Simulation summary

AM05 gives AlLu2Si2 in Immm, no. 71 a cell volume per atom of 19 Å³/atom. As measured, it has a volume of 19.07 Å³/atom (diffraction). r2SCAN predicts that SnNb2O6 in C2/c (-1.5% biaxial strain in the (001) plane) has a length of lattice vector a of 16.91 angstrom, a cell parameter along the b axis of 4.818 angstrom, a unit-cell parameter c of 5.653 angstrom, a density of 5.777 g/cc, a mean nearest-neighbour distance of 1.904 angstrom and a shortest Sn–neighbor distance in the first coordination shell of 2.146 angstrom. In experiments on SnNb2O6 (C2/c), a = 17.12 Å (film, 20 nm, X-ray diffraction, on the paper's own axes). r2SCAN predicts that magnesium nitride (Mg3N2) in R-3c, no. 167 has a static dielectric constant κ of 12. PBEsol gives SrLaAg2Si2 in P-3m1 (remark: without LO-TO splitting) a highest Γ-point phonon frequency of 279 cm^-1. HSE12s predicts that ScPdCuSn in F-43m (remark: without LO-TO splitting) has a highest Γ-point phonon frequency of 222 cm^-1. PBEsol gives GaNaSSe in I212121, no. 24 a hole effective mass (harmonic mean over directions) of 0.524 m₀, a Hill shear modulus of 10.11 GPa, a Young's modulus (Voigt–Reuss–Hill average) of 27.44 GPa, a polycrystalline Poisson's ratio ν (Hill average) of 0.357 and a polycrystalline longitudinal sound velocity of 3.601 km/s. r2SCAN predicts that CaCd3Ru2Zn6 in R3m, no. 160 has a calculated bandgap energy of 0.0 eV. HSE06+D3(BJ) predicts that Se4Sn2Te2Ti in C2/m, no. 12 (at 6 GPa) has an electronic DOS in a window of about ±0.2 eV centered on the Fermi energy of 0.253 states/eV per atom. r2SCAN predicts that Ac2ClNO in P3m1, no. 156 has a mean high-frequency relative permittivity of 4.505, a direction-averaged n(0) of 2.123 and a Δn (n_e − n_o) of -0.063. r2SCAN gives Co7In in Fm-3m, no. 225 (cell parameters taken from Rh7In) a mean nearest-neighbour distance of 2.727 angstrom and an avg. NN distance at the Co site (12 neighbors) of 2.727 angstrom. PBEsol gives K2Mg2Si2O7 in P-31m (at 1.5 GPa) a lowest optical-branch frequency at the BZ center (negative for an imaginary mode) of 131.8 cm^-1. BEEF-vdW predicts that PdAuCuSn2 in P3m1 has an electronic DOS in a window of about ±0.2 eV centered on the Fermi energy of 0.359 states/eV per atom. TPSS predicts that ordered PdIn0.5Ga0.5 in P4/mmm, no. 123 has an electronic DOS in a window of about ±0.2 eV centered on the Fermi energy of 0.384 states/eV per atom and a mean Fermi velocity ⟨v_F⟩ of 7.630 10⁵ m/s. r2SCAN predicts that AuGa3Sc2 in P3m1, no. 156 has a bulk resistivity at room temperature of 36 uOhm cm. mBEEF gives Pb2S3SeZn2 in R-3m, no. 166 (remark: doubtful: it includes the strain energy of another functional's geometry) an E_form of -0.4 eV atom⁻¹. r2SCAN gives Cu2MgSeSiTe3 in Cm, no. 8 an E_form of -0.4 eV atom⁻¹. r2SCAN+SOC predicts that Ca4IrLa4Ru in I4/mmm, no. 139 ((001) in-plane biaxial strain of -1%) has an electronic DOS in a window of about ±0.2 eV centered on the Fermi energy of 0.838 states/eV per atom. HSE06 predicts that Co3CuNi2 in P4/mmm, no. 123 has an electronic DOS in a window of about ±0.2 eV centered on the Fermi energy of 0.426 states/eV per atom, a spin polarization around the Fermi energy of -53.06 % and a maximum local spin moment of 2.195 Bohr magnetons. mTASK gives AuGaSe2 in P42/m (remark: doubtful) a hole effective mass (harmonic mean over directions) of 0.823 m₀. r2SCAN gives Ba2O6TiZr in Fm-3m, no. 225 (uniaxial [111] strain of -0.75%) (remark: without LO-TO splitting) a highest Γ-point phonon frequency of 784 cm^-1. PET-MAD-S 1.6 (machine-learned potential) predicts that PS2Se2Tl in P1, no. 1 has a compression modulus of 19 GPa. r2SCAN+D3(BJ) predicts that Na2ZnSiSe4 in I-42m has a conduction-band effective mass of 0.40 m₀. PBEsol predicts that Al2N4SnZn in I-42m, no. 121 has a static dielectric constant κ of 10. SG4 predicts that B4InN5 in I-4m2, no. 119 (remark: doubtful) has a hole effective mass (harmonic mean over directions) of 0.913 m₀.